Computed values

Compound	Space group	Case	Functional	Remark	Result	experiment
δ-TiH2	-	pressure: 3 GPa	r2SCAN	-	density of states within about 0.2 eV of the Fermi level 0.538 states/eV per atom; mean Fermi velocity 2.016 10⁵ m/s	-
In2GaSb3	P-3m1	-	SCAN	-	density of states within about 0.2 eV of the Fermi level 0.576 states/eV per atom	-
Mn2Co2PdNi3	Pmm2	-	LDA (VWN)	-	density of states within about 0.2 eV of the Fermi level 1.373 states/eV per atom; spin polarisation near the Fermi level 25.38 %; largest spin moment on one atom 3.060 μB	-
B2 CoAl	Pm-3m	-	optB88-vdW	-	density of states within about 0.2 eV of the Fermi level 0.466 states/eV per atom; mean Fermi velocity 3.077 10⁵ m/s; shear modulus (Hill average) 104.2 GPa; Young's modulus (Hill average) 261.2 GPa; elastic constant C11 268.8 GPa; elastic constant C12 130.2 GPa	Young's modulus 294 GPa (B2)
InMnO3	P63/mmc	lattice fixed to that of InCoO3	PW91	-	density of states within about 0.2 eV of the Fermi level 0.191 states/eV per atom; spin polarisation near the Fermi level 21.21 %; largest spin moment on one atom 3.527 μB	unstrained InMnO3 (hexagonal manganite, P63cm): ordered moment 3.25 μB (for Mn, 1.5 K, neutron powder diffraction)
fcc Au	-	-	PBE+SOC	-	density of states within about 0.2 eV of the Fermi level 0.313 states/eV per atom; mean Fermi velocity 12.43 10⁵ m/s	-
YCu	Pm-3m	pressure: 4 GPa	PBEsol	-	density of states within about 0.2 eV of the Fermi level 0.569 states/eV per atom; mean Fermi velocity 5.967 10⁵ m/s; Drude plasma energy (mean over directions) 5.390 eV; resistivity times mean free path, ρλ (mean over directions) 10.73 10⁻¹⁶ Ω m²	-
NiPd	R-3m	-	r2SCAN	-	density of states within about 0.2 eV of the Fermi level 0.569 states/eV per atom; mean Fermi velocity 4.981 10⁵ m/s; spin polarisation near the Fermi level -49.52 %; largest spin moment on one atom 0.995 μB	-
Sr2CuO2I2	-	sheet, -1% biaxial strain in its plane	PBE+D3(BJ)	doubtful	density of states within about 0.2 eV of the Fermi level 0.127 states/eV per atom	-
B2 PtMn	Pm-3m	-	PBE	not the ground state	density of states within about 0.2 eV of the Fermi level 0.549 states/eV per atom; mean Fermi velocity 6.267 10⁵ m/s; spin polarisation near the Fermi level -37.56 %; largest spin moment on one atom 3.912 μB	PtMn (P4/mmm): ordered moment 4.3 μB (for Mn, neutron diffraction)
hcp Zn	-	-	r2SCAN	-	density of states within about 0.2 eV of the Fermi level 0.173 states/eV per atom; mean Fermi velocity 15.16 10⁵ m/s	-
NiAl7	I4/mmm	(001) biaxial strain, ε = +2.4%	PBE	-	density of states within about 0.2 eV of the Fermi level 0.326 states/eV per atom	-
MoReS3Se	-	two-dimensional crystal	LDA	-	density of states within about 0.2 eV of the Fermi level 0.463 states/eV per atom	-
Zn3CdS2Te2	P4/mmm	-	PBE	-	density of states within about 0.2 eV of the Fermi level 0.329 states/eV per atom	-
RuNi3Si4	Pm	+1% biaxial strain in the (001) plane	RPBE	-	density of states within about 0.2 eV of the Fermi level 0.237 states/eV per atom	-
O3-LiNiO2	-	-	revPBE	doubtful: the average over energy may be far from the value at the Fermi level itself, and can even change the other way	density of states within about 0.2 eV of the Fermi level 0.611 states/eV per atom	-
Co2NiCu	Pmm2	(001) biaxial strain, ε = -3.6%	PBE	-	density of states within about 0.2 eV of the Fermi level 1.005 states/eV per atom; mean Fermi velocity 2.589 10⁵ m/s; spin polarisation near the Fermi level -67.70 %; largest spin moment on one atom 1.619 μB	-
GaAlAsBi	R3m	(11-20) biaxial strain, ε = -0.5%	PBE	-	density of states within about 0.2 eV of the Fermi level 0.089 states/eV per atom; energy relative to the unstrained cell 0.435 meV/atom; mean in-plane stress, positive in tension -0.468 GPa	-
CuMgSe2	R3m	-	r2SCAN	-	density of states within about 0.2 eV of the Fermi level 0.582 states/eV per atom; mean Fermi velocity 3.593 10⁵ m/s	-
IrGe	Pnma	+1% biaxial strain in the (001) plane, other dimensions held	optB88-vdW	-	density of states within about 0.2 eV of the Fermi level 0.576 states/eV per atom; energy relative to the unstrained cell 4.099 meV/atom; mean in-plane stress, positive in tension 3.687 GPa	-
hexagonal diamond Sn	-	-	PBE	-	density of states within about 0.2 eV of the Fermi level 0.050 states/eV per atom	-
PbGeAs2	R3m	-	LDA	-	density of states within about 0.2 eV of the Fermi level 0.171 states/eV per atom; mean Fermi velocity 3.504 10⁵ m/s	-
1T-TiSe2	-	pressure: 1.5 GPa	MS2	-	density of states within about 0.2 eV of the Fermi level 0.241 states/eV per atom; mean Fermi velocity 3.496 10⁵ m/s	-
Th2SbPTe2	P-4m2	-	PBEsol+SOC	-	density of states within about 0.2 eV of the Fermi level 0.369 states/eV per atom	-